First-principles data

Compound  Symmetry  Case  experiment  Method  Remark  Result
(001) tetragonal intermetallic WCr surface  P4/nmm  12.0 Å slab  -  r²SCAN+rVV10  doubtful: it includes the strain energy of another functional's geometry  surface energy σ 4.5 J/m^2
Ni4AuAgIn6  P2/m  -  -  DFT-HSE06  -  average DOS within approximately ±0.4 eV of the Fermi level 0.348 states/eV per atom
monoclinic Ti2Mo6CN3  C2  O atom occupying a N lattice site (O_N) (next to 6 Mo), substitution level 1/9  -  DFT-r2SCAN  -  energy of substitution -0.9 eV
Ca2AlTaO6  P21/c  (010) surface, 10.8 Å film  -  DFT-r2SCAN  -  surface energy σ 1.6 J/m^2
tetragonal uranium iridium silicide (UIr2Si2)  P4/nmm  (100) facet, 6.1 Å slab  -  DFT-PBEsol  not the ground state  average DOS within approximately ±0.2 eV of the Fermi level 1.739 states/eV per atom; spin polarisation near the Fermi level 59.98 %; largest local magnetic moment (spin contribution) 2.085 μB
(100) tetragonal aluminum antimonide surface  P42/mnm  7.5 Å slab  -  BLYP  doubtful: it includes the strain energy of another functional's geometry  surface energy σ 0.2 J/m^2
Nb5CrRuPd  Pmm2  -  -  PET-OMat-S (machine-learned potential)  -  Hill shear modulus 85.49 GPa; Young's modulus (Voigt–Reuss–Hill average) 223.8 GPa; maximum phonon frequency at Γ (simulation cell) 309.3 cm-1; E_mix (ref. Cr6RuPd and Nb6RuPd, both Pm-3) 45.16 meV/atom; Hill-averaged Poisson ratio 0.309; longitudinal acoustic velocity (polycrystalline average) 5.847 km/s
Sr2IrGa2  C2/m  -  -  DFT-r2SCAN  -  compression modulus 47 GPa
hexagonal sodium iron hydride (NaFeH3)  P63/mmc  (11-20) facet, 5.0 Å slab  -  PBEsol+SOC  -  average DOS within approximately ±0.2 eV of the Fermi level 0.444 states/eV per atom; largest local magnetic moment (spin contribution) 1.801 μB; largest orbital moment magnitude on any atom 0.125 μB
cubic chromium silver zinc sulfide (Cr4AgZnS8)  F-43m  vanadium atom occupying a Cr lattice site, 12.5% V doping  -  PBEsol+DMFT  -  largest paramagnetic-state d-shell local moment at long times 3.051 μB; largest equal-time local magnetic moment of any d shell 3.283 μB
orthorhombic thorium chromium sulfide (ThCrS3)  Pnma  (001) facet, 8.8 Å slab  -  DFT-PBEsol  not the ground state  surface energy σ 0.8 J/m^2
orthorhombic CaYCuSTe2  Cmcm  Bi atom occupying a Te lattice site (Bi_Te), substitution level 1/12  -  DFT (LDA)  doubtful  total spin magnetic moment of the cell 0.185 μB; largest local magnetic moment (spin contribution) 0.076 μB
rhombohedral V2CGe  R3m  neutral C-site vacancy (v_C), 28-atom simulation cell, with respect to the elemental phases  -  DFT (LDA)  doubtful: it includes the strain energy of another functional's geometry  E_f 2.1 eV
AsS  P212121  P substituting for S (site 1 of 2), 1 in 16  -  DFT (LDA)  -  total spin magnetic moment of the cell 1 μB; largest local magnetic moment (spin contribution) 0.688 μB
ramsdellite titanium dioxide  Pnma  -  volume = 11.43 Å³/atom (diffraction)  DFT-PBEsol  -  V/N 11 Å3/atom
tetragonal yttrium nickel selenide (Y5NiSe4)  I4/m  -  -  DFT-PBEsol  -  elastic stiffness c33 182.9 GPa; elastic stiffness c44 29.88 GPa; Hill-averaged Poisson ratio 0.274; longitudinal acoustic velocity (polycrystalline average) 4.789 km/s; polycrystalline shear wave velocity 2.672 km/s; ΘD (elastic) 312.4 K
orthorhombic aluminum arsenate  Cmmm  -  -  DFT-r2SCAN  -  unit-cell parameter a 5.993 Å; cell parameter along the b axis 6.338 Å; unit-cell parameter c 2.827 Å
hexagonal hafnium zirconium nitride (HfZrN2)  P-6m2  Na atom occupying a Hf lattice site (Na_Hf), substitution level 1/9  -  DFT-PBEsol  -  average DOS within approximately ±0.4 eV of the Fermi level 0.256 states/eV per atom
(110) tetragonal intermetallic Zr2AuZn surface  P4/mmm  8.7 Å slab  -  r²SCAN+SOC  -  work function 3.8 eV
monoclinic Te3P4  C2/m  -  -  v2-sregTM  -  theoretical bandgap 0.0 eV
orthorhombic zirconium titanium nitride (Zr3TiN4)  Cmmm  neutral H interstitial (H_i), cell size N_atoms = 32  -  DFT-PBEsol  -  average DOS within approximately ±0.4 eV of the Fermi level 0.347 states/eV per atom
monoclinic In4TeS3  Pm  neutral Te-site vacancy (V_Te), 32-atom simulation cell, with respect to the elemental phases  -  DFT-PBEsol  -  E_f 1.4 eV
Ta2Nb2Mn  I4/mmm  (101) surface, 12.4 Å film  -  vdW-DF-cx  -  average DOS within approximately ±0.2 eV of the Fermi level 0.938 states/eV per atom
rhombohedral iron cobalt germanide (Fe2Co2Ge)  R-3m  (0001) facet, 4.1 Å slab  -  DFT-PBEsol  -  total magnetic moment per atom 1.6 μB/atom